Simulation summary

- Y2PdAg (space group P4/mmm): HSE12s computed Eg 0.0 eV
- ScVN2 (space group R-3m), on the lattice of ScTiN2: GGA-PBEsol (remark: without LO-TO splitting) maximum zone-center phonon frequency (no LO-TO splitting) 607 cm-1
- β1-Cu3Al (space group Fm-3m), +1.5% uniaxial strain along [111], other dimensions held: r²SCAN (remark: without LO-TO splitting) maximum zone-center phonon frequency (no LO-TO splitting) 298 cm-1
- Cd3ZnS3Te (space group No. 160): r²SCAN enthalpy of formation -0.7 eV per atom
- AgAlO2 (space group No. 194): GGA-PBEsol frequency of the lowest Γ-point optical mode (negative values denote imaginary frequencies) 48.59 cm-1, direction-averaged lattice contribution to the thermal conductivity at 300 K 41.97 W m-1 K-1, lattice thermal conductivity κ⊥ (normal to c) at 300 K 45.03 W m-1 K-1, κph ∥ c at 300 K 35.84 W m-1 K-1, lattice thermal conductivity (κxx + κyy + κzz)/3 at 300 K with one isotope per element 42.49 W m-1 K-1
- IrO2 (space group No. 136), uniaxial strain ε = +2% along [110]: GGA-PBEsol average volume per atom 11 Å^3/atom [measured: unstrained IrO2 (P42/mnm): volume 10.68 Å³/atom (diffraction)]
- TaWV2Ge2 (space group No. 99): HSE06 enthalpy of formation -0.3 eV per atom
- BiOI (space group C2/m): HSE06+D3(BJ) enthalpy of formation -1.0 eV per atom
- AgScS2 (space group No. 156): HSE06+BSE refractive index at 589 nm including excitonic effects 3.063
- Mg3Er (space group No. 225): SOGGA (remark: without LO-TO splitting) maximum zone-center phonon frequency (no LO-TO splitting) 234 cm-1
- TiPtAg (space group I4mm), on the lattice of TiNiAg: HSE12s DOS near EF (about ±0.2 eV) 0.286 states/eV per atom, ⟨vF⟩ 5.700 10⁵ m/s
- Ga2Al5As4Sb3 (space group No. 160): r²SCAN frequency of the lowest Γ-point optical mode (negative values denote imaginary frequencies) 33.30 cm-1
- InGa5AlSb7 (space group No. 160): r²SCAN frequency of the lowest Γ-point optical mode (negative values denote imaginary frequencies) 26.10 cm-1, direction-averaged lattice contribution to the thermal conductivity at 300 K 17.57 W m-1 K-1, lattice thermal conductivity κ⊥ (normal to c) at 300 K 19.83 W m-1 K-1, κph ∥ c at 300 K 13.04 W m-1 K-1, lattice thermal conductivity (κxx + κyy + κzz)/3 at 300 K with one isotope per element 17.84 W m-1 K-1
- Pt3Rh (space group No. 221): r2SCAN+SOC enthalpy of formation 0.0 eV per atom
- layered perovskite Rb2MgF4, uniaxial strain ε = +2% along [100]: GGA-PBEsol frequency of the lowest Γ-point optical mode (negative values denote imaginary frequencies) 78.38 cm-1
- NaPbIrH6 (space group No. 216): HSE06 frequency of the lowest Γ-point optical mode (negative values denote imaginary frequencies) 62.23 cm-1